Simulation summary

1. α-SnS in Pnma, (110) surface, 7.6 Å film: GGA-PBE electron affinity (EA) 4.05 eV [experiment: SnS (Pnma): electron affinity = 3.65 eV (single crystal, 300 K, XPS and IPES)]
2. lithium scandate in No. 92, (001)-oriented surface, 9.9 Å thick: HSE electron affinity (EA) 1.34 eV
3. Cu2GaAlO4 in Pnnm, (001) surface, 4.4 Å film: GGA-PBE electron affinity (EA) 3.83 eV
4. GST in No. 8, (010)-oriented surface, 12.2 Å thick: GGA-PBE electron affinity (EA) 4.05 eV
5. 4H-SnS2 in P63mc, sheet, 3 layers: PBE+D3 electron affinity (EA) 5.32 eV [experiment: SnS2 (P-3m1): electron affinity = 4.16 eV (single crystal, 300 K, slight surface contamination, possible band bending, XPS and IPES)]
6. InSe in Pnnm, (001) surface, 6.2 Å film: HSE06@PBE electron affinity (EA) 4.57 eV [experiment: InSe (layered, R3m): electron affinity = 4.45 eV (few layers)]
7. MgZnSe2, (11-20) film, about 8 Å thick, with Te for the outermost Se: PBE+U electron affinity (EA) 3.50 eV
8. Ga2InSb3 in No. 156, (11-20)-oriented surface, 4.4 Å thick: GGA-PBEsol electron affinity (EA) 3.88 eV
9. zinc-blende GaN in F-43m, (110) surface, 20.7 Å film: optB86b-vdW electron affinity (EA) 4.40 eV [experiment: GaN (P63mc): electron affinity = 4.06 eV (approximate)]
10. KAlMo2O8 in P-3m1, (10-10) surface, 9.7 Å film: MS2 electron affinity (EA) 5.93 eV
11. 2H-gallium arsenide, (10-10)-oriented surface, 6.9 Å thick: HSE06@PBE electron affinity (EA) 3.61 eV [experiment: GaAs (F-43m): electron affinity = 4.07 eV (300 K)]
12. Al2GaInP4 in No. 8, (010)-oriented surface, 9.8 Å thick: GGA-PBEsol electron affinity (EA) 4.54 eV
13. ordered Al0.5Ga0.5As in No. 8, (010)-oriented surface, 6.0 Å thick: optB88-vdW electron affinity (EA) 4.47 eV
14. β-Si3N4 in P63/m, (0001) surface, 7.3 Å film: PBE+D3 electron affinity (EA) 3.90 eV [experiment: Si3N4 (amorphous): electron affinity = 2.1 eV]
15. 1T-SnSe2 in P-3m1, sheet, 2 layers: PBE+rVV10L electron affinity (EA) 5.32 eV [experiment: SnSe2 (P-3m1): electron affinity = 5.18 eV (n-type)]
16. orthorhombic MgSiN2 in Pna21, (010) surface, 16.2 Å film: GGA-PBE electron affinity (EA) 2.47 eV